Simulation summary

## Gd₂W₄O₁₅ (P2₁/c, monoclinic)
r2SCAN+U results
G-modulus: 28 GPa
Young's modulus: 71 GPa

## Nd2BiO2 (I4/mmm)
DFT (r2SCAN) results
G-modulus: 34 GPa
Young's modulus: 87 GPa

## Sb₂AsSe₂ (C2/m, monoclinic)
r2SCAN+rVV10 results
G-modulus: 19 GPa
Young's modulus: 49 GPa

## Sc₅WRu₆ (Cmmm, orthorhombic)
DFT (r2SCAN) results
G-modulus: 85 GPa
Young's modulus: 220 GPa

## AgAuO₂ (P2₁/c, monoclinic)
DFT (r2SCAN) results
G-modulus: 21 GPa
Young's modulus: 58 GPa

## Sb₃O₇F (Cmmm, orthorhombic)
r2SCAN+rVV10 results
G-modulus: 123 GPa
Young's modulus: 310 GPa

## AgMg₂InTe₄ (Pmn2₁, orthorhombic)
r2SCAN+rVV10 results
G-modulus: 13 GPa
Young's modulus: 34 GPa

## Ti₄BN₂ (Cmcm, orthorhombic)
DFT (r2SCAN) results
G-modulus: 148 GPa
Young's modulus: 365 GPa

## chromium niobate (CrNbO₄) (I4₁md, tetragonal)
r2SCAN+U results
G-modulus: 107 GPa
Young's modulus: 277 GPa
measured: CrNbO4 (alloy, P42/mnm): shear modulus 100 GPa, Young's modulus 253 GPa

## La₂SeCl₂ (R-3m, rhombohedral)
r2SCAN+D4 results
G-modulus: 12 GPa
Young's modulus: 31 GPa

## K2Dy4Cu4S9 (C2/m)
r2SCAN+rVV10 results
G-modulus: 38 GPa
Young's modulus: 95 GPa

## ZnNi₂O₄ (I4₁/a, tetragonal)
r2SCAN+U results
G-modulus: 69 GPa
Young's modulus: 185 GPa

## Cr₂VO₆ (P4₂/mnm, tetragonal)
DFT (r2SCAN) results
G-modulus: 118 GPa
Young's modulus: 306 GPa

## Y₈P₄S₃ (C2/m, monoclinic)
DFT (r2SCAN) results
G-modulus: 56 GPa
Young's modulus: 139 GPa

## ZrVP (Pnma, orthorhombic)
DFT (r2SCAN) results
G-modulus: 115 GPa
Young's modulus: 286 GPa

## Mg₄AuHg (Pmc2₁, orthorhombic)
DFT (r2SCAN) results
G-modulus: 27 GPa
Young's modulus: 71 GPa